Calculated properties

hexagonal ordered Mg<sub>0.5</sub>Zn<sub>0.5</sub>O in P-6m2, no. 187, +1% biaxial strain in the (0001) plane by GW (G₀W₀@PBE) → theoretical smallest direct gap 3.746 eV [expt.: Mg0.5Zn0.5O (alloy, P63mc): band gap 4.5 eV (film)]
wurtzite OZn, +1% biaxial strain in the (0001) plane by PBEsol → strain normal to the (0001) plane -1.039 %